compound  symmetry  system  theory  result  experiment
BN  F-43m  (110) surface, 7.7 Å film  PBE  CBM depth below vacuum 4.1 eV  BN (cubic, F-43m): electron affinity -0.3 eV
GeNi₂SiSr₂  Pmm2, #25  iron at the nickel position (next to 2 Ge and 1 Si), 12.5% Fe  PBEsol  density of states N(E) averaged over approximately E_F ± 0.4 eV 0.802 states/eV per atom; spin polarisation near the Fermi level -0.07 %; total magnetization of the cell 1.407 μB; largest on-site spin moment 1.832 μB  -
AlRu  R-3m  -  PBE  volume 14 A^3/atom  AlRu (Pm-3m): volume 13.39 Å³/atom (diffraction)
Fe2CoNi  P4/mmm  (110) surface, 4.1 Å film  WC  net magnetization 2.1 μB/atom  -